First-principles data

## Ba₂Ti₂O₅ (barium titanium oxide) (P4/mmm, No. 123), Mn-on-Ti substitution, 1 in every 8 substituted
r2SCAN results
length of lattice vector a: 3.995 Å
lattice parameter c: 8.173 Å
⟨d⟩ from the doped site to its 5 NNs: 2.126 Å
change in average atomic volume: 1.175 %

## Ga-Al compound Ga₂Al₃ (R3̄m, No. 166), (101̄1) facet, 7.5 Å thick layer
HISS results
computed VBM–CBM gap: 0.00 eV

## P2S3 (Pmn21), sheet, 1 layer
rVV10 results
CBM depth below vacuum: 3.82 eV

## Ba₂MgAu₆Si (barium magnesium gold silicide) (R3̄m, No. 166)
HSEsol results
remark: doubtful
density of electronic states g(E) within roughly 0.2 eV on either side of the Fermi level: 0.324 states/eV per atom

## Ga5AlAs3Sb3 (Cm), Te substituting for As (site 3 of 3), 1 in 9
r2SCAN results
computed widest DOS gap near the Fermi level E_F: 0.606 eV
computed gap between the highest occupied and lowest unoccupied levels: 0.000 eV

## RbMnSe₂ (rubidium manganese selenide) (I4̄m2, No. 119), neutral Mn vacancy defect, 36-atom simulation cell, with respect to the elemental phases
PBEsol results
E_f: 1.40 eV

## Zr2Mo3Ge4 (P21/c)
PET-OMat-S (machine-learned potential) results
Voigt–Reuss–Hill shear modulus: 72.11 GPa
Young's modulus E in the Hill approximation: 188.1 GPa
VRH Poisson's ratio: 0.304
speed of sound (longitudinal, polycrystalline): 5.545 km s⁻¹
transverse wave speed c_T in a polycrystalline solid: 2.942 km s⁻¹
θ_D from the mean sound velocity: 381.8 K

## Mg-Rh-Cu compound Mg₅Rh₆Cu (Immm, No. 71), (001) facet, 6.5 Å thick layer
r2SCAN+SOC results
work function Φ: 4.43 eV

## InAlTe₃ (indium aluminum telluride) (P2₁/c, No. 14), (010) facet, 12.2 Å thick layer
PBEsol+D3(BJ) results
CBM depth below vacuum: 4.52 eV

## CoMnS₃ (cobalt manganese sulfide) (P2₁/m, No. 11), (100) facet, 11.3 Å thick layer
HSE06 results
remark: doubtful: it includes the strain energy of another functional's geometry
surface formation energy: 0.34 J/m²

## Ni₅O₈ (nickel oxide) (C2/m, No. 12), (100) facet, 4.5 Å thick layer
PBEsol+DMFT results
remark: not the ground state
highest long-lived on-site d-electron moment in the paramagnetic (PM) phase: 1.827 Bohr magnetons
largest instantaneous d-shell moment m_inst: 1.909 Bohr magnetons

## Nb₂Ir₆AlSi₃ (niobium iridium aluminum silicide) (I4mm, No. 107)
GAM results
density of electronic states g(E) within roughly 0.4 eV on either side of the Fermi level: 0.539 states/eV per atom

## (010) Mg₂GeO₄ surface (Pbam, No. 55), 4.5 Å thick layer
HSE06 results
computed VBM–CBM gap: 4.47 eV
experiment: Mg2GeO4 (spinel, Fd-3m): optical gap = 5.1 eV (film, spectroscopic ellipsometry)

## Zr-Pt-Ga compound Zr₄PtGa (P4/mcc, No. 124), (101) facet, 8.4 Å thick layer
PBEsol results
density of electronic states g(E) within roughly 0.2 eV on either side of the Fermi level: 1.077 states/eV per atom

## La-Au-Ga compound La₂Au₂Ga (P4/mbm, No. 127)
HSE06 results
remark: doubtful: it includes the strain energy of another functional's geometry
enthalpy of formation: -0.76 eV atom⁻¹

## CaMg₅P₄ (calcium magnesium phosphide) (P3̄m1, No. 164)
r2SCAN results
computed VBM–CBM gap: 1.67 eV

## Ga₂Te₅ (gallium telluride) (I4/m, No. 87), Hf-on-Ga substitution, 1 in every 8 substituted
PBEsol results
energy of substitution: 0.18 eV

## MnNi3S4 (P-43m), Ag substituting for Mn, 1 in 4
PBEsol results
energy of substitution: 4.63 eV

## Ba2LaTaO6 (C2/m)
MS0 results
volume: 16.1 Å³ per atom

## La2PdGa (P4/mmm), (110) surface, 10.3 Å film
r2SCAN results
remark: doubtful
density of electronic states g(E) within roughly 0.2 eV on either side of the Fermi level: 0.701 states/eV per atom

## Ca-Mg-Au-In compound CaMgAu₄In₂ (R3̄m, No. 166)
HSE06 results
density of electronic states g(E) within roughly 0.2 eV on either side of the Fermi level: 0.271 states/eV per atom

## K₂CuBrCl₆ (I4/mmm, No. 139)
TM results
CBM effective mass: 0.25 mₑ

## CsCuAs (C2/m), (010) surface, 6.2 Å film
HSE06 results
computed minimum direct band gap: 0.476 eV

## Y-Ni-Ga compound Y₃Ni₈Ga (Cm, No. 8)
HSE06 results
density of electronic states g(E) within roughly 0.4 eV on either side of the Fermi level: 0.520 states/eV per atom

## Y2V2O7 (C2/m), (110) surface, 5.3 Å film
PBEsol results
work function Φ: 3.22 eV

## (110) MoReS₂Te₂ surface (Imm2, No. 44), 10.0 Å thick layer
PBEsol results
CBM depth below vacuum: 4.57 eV

## Rh-Ga compound RhGa₄ (P4̄2₁c, No. 114)
PBEsol+DMFT results
highest long-lived on-site d-electron moment in the paramagnetic (PM) phase: 0.044 Bohr magnetons
largest instantaneous d-shell moment m_inst: 1.178 Bohr magnetons
effective mass enhancement: 1.035

## fluorite-type PtSn₂, Cr-on-Pt substitution, 1 in every 8 substituted
revTPSS results
remark: doubtful: it includes the strain energy of another functional's geometry
energy of substitution: 1.89 eV

## In2PbBr6 (R3), Zn substituting for In (site 1 of 2), 1 in 8
LDA results
remark: doubtful: it includes the strain energy of another functional's geometry
energy of substitution: 0.79 eV

## NiSe (nickel selenide) (R3̄m, No. 166), Cu-on-Ni substitution, 1 in every 14 substituted
HSE06+D3(BJ) results
density of electronic states g(E) within roughly 0.4 eV on either side of the Fermi level: 0.472 states/eV per atom

## Ag-Cu compound Ag₂Cu₅ (I4/mmm, No. 139)
r2SCAN results
enthalpy of formation: 0.06 eV atom⁻¹

## A15 Nb₃Ga
r2SCAN results
volume: 17.2 Å³ per atom
experiment: volume = 17.21 Å³/atom (diffraction)